formula  symmetry  case  functional  remark  result  lab value
Ca₃Ga₂Ge₄  C2/m  (010) surface plane, t_film = 4.1 Å  HISS  -  calculated Eg^dir 0.360 eV  -
In₂PbF₄  I4/mmm  -  rev-vdW-DF2  -  calculated Eg^dir 2.093 eV  -
AcGaF6  R-3m  -  HISS  -  calculated Eg^dir 9.832 eV  -
zinc carbodiimide (ZnCN₂)  I4̄2d  (110) surface plane, t_film = 6.2 Å  hybrid DFT (HSE06)  doubtful: the cells may differ in a second way, such as a distortion that only some of them made, so their differences needn't come from the stated change  calculated Eg^dir 5.316 eV  -
CsYSnCl₆  P312  (112̄0) surface plane, t_film = 14.3 Å  HSE12s  -  calculated Eg^dir 4.580 eV  -
scandium orthoniobate (ScNbO₄)  C2/m  (110) surface plane, t_film = 7.4 Å  hybrid DFT (HSE06)  -  calculated Eg^dir 5.489 eV  ScNbO4 (P2/c): optical gap = 4.8 eV (from a fit with excitons, not a Tauc plot, at room temperature, by diffuse reflectance, on a powder)
orthorhombic TlO₄Cl  -  (001) surface plane, t_film = 7.5 Å  HSEsol+SOC  -  calculated Eg^dir 5.987 eV  -
MgF2  -  (110) film, about 10 Å thick, with H for the outermost F  hybrid DFT (HSE06)  -  calculated Eg^dir 6.174 eV  -
WMoS3Se  Pmn21  sheet, 1 layer  r²SCAN+rVV10  -  calculated Eg^dir 1.917 eV  -
Ba5Bi2O2  C2/m  (010) surface, 8.3 Å film  PBEsol+D3  -  calculated Eg^dir 0.225 eV  -
Y₄N₂Te₃  C2/m  (010) surface plane, t_film = 8.1 Å  DFT (r2SCAN)  -  calculated Eg^dir 1.552 eV  -
La₃NOS₂  C2/m  (110) surface plane, t_film = 7.8 Å  vdW-DF  -  calculated Eg^dir 2.160 eV  -
strontium monotelluride (SrTe)  P6₃/mmc  (101̄0) surface plane, t_film = 15.9 Å  HISS+SOC  -  calculated Eg^dir 2.647 eV  bulk SrTe (Fm-3m): smallest direct gap = 3.6 eV (optical spectroscopy)
ordered Ga₀.₆Al₀.₄As  I4̄m2  (100) surface plane, t_film = 8.0 Å  DFT (r2SCAN)  -  calculated Eg^dir 1.750 eV  Ga0.6Al0.4As (alloy, F-43m): band gap = 1.92 eV (film, 296 K, band-edge photoluminescence peak energy, composition by AES)
ordered CdS₀.₅Se₀.₅  Pmmn  (010) surface plane, t_film = 11.0 Å  DFT (r2SCAN)  -  calculated Eg^dir 0.594 eV  -
CdAt₂  R3̄m  2D sheet, thickness of 2 layers  HSE06+D3  -  calculated Eg^dir 2.566 eV; direction-averaged hole mass mh (harmonic mean) 0.517 m₀  -
Ge₅Si₄C  R3m  (112̄0) surface plane, t_film = 7.6 Å  hybrid DFT (HSE06)  -  calculated Eg^dir 0.336 eV  -
YScTe₃  P2₁/m  (010) surface plane, t_film = 6.3 Å  HISS+SOC  -  calculated Eg^dir 1.647 eV  -
YAgSe₂  P2₁2₁2₁  (001) surface plane, t_film = 13.6 Å  r²SCAN+rVV10+SOC  -  calculated Eg^dir 1.660 eV  -
NaRaIrH₆  F4̄3m  (110) surface plane, t_film = 8.4 Å  hybrid DFT (HSE06)  doubtful: the cells may differ in a second way, such as a distortion that only some of them made, so their differences needn't come from the stated change  calculated Eg^dir 4.053 eV  -
Cs₂ThI₆  Fm3̄m  (111) surface plane, t_film = 13.7 Å  hybrid DFT (HSE06)  -  calculated Eg^dir 4.163 eV  -
Fr₂NbSeBr₅  I4mm  (100) surface plane, t_film = 11.3 Å  hybrid DFT (HSE06)  -  calculated Eg^dir 2.413 eV  -
Rb2HOCl  P21/m  (010) surface, 8.8 Å film  sX-LDA  -  calculated Eg^dir 4.446 eV  -
CdSiN2  I-42d  (110) surface, 13.5 Å film  HISS+SOC  -  calculated Eg^dir 3.515 eV  -
YGaSe₂  R3̄m  (112̄0) surface plane, t_film = 4.0 Å  DFT (r2SCAN)  -  calculated Eg^dir 2.122 eV  -
YScIn₂N₄  I4̄m2  (100) surface plane, t_film = 9.4 Å  DFT (PBEsol)  -  calculated Eg^dir 1.090 eV  -
Ba₃In₂O₄S₂  I4/mmm  -  r²SCAN+D3(BJ)-ATM  -  calculated Eg^dir 0.719 eV  -
Sn5S6  C2/m  -  PBEsol+D3(BJ)  -  calculated Eg^dir 0.489 eV  -
CuNiSbS3  P212121  (001) surface, 12.1 Å film  DFT (LDA)  -  calculated Eg^dir 0.459 eV  -
MgLu₂TiO₆  P2₁/c  (010) surface plane, t_film = 11.1 Å  HSE03  -  calculated Eg^dir 4.611 eV  -
Sc₂PBi  R3̄m  (112̄0) surface plane, t_film = 3.8 Å  BEEF-vdW  -  calculated Eg^dir 0.751 eV  -
BaLa₂SnO₆  P2₁/c  (001) surface plane, t_film = 4.4 Å  HISS  -  calculated Eg^dir 3.677 eV  -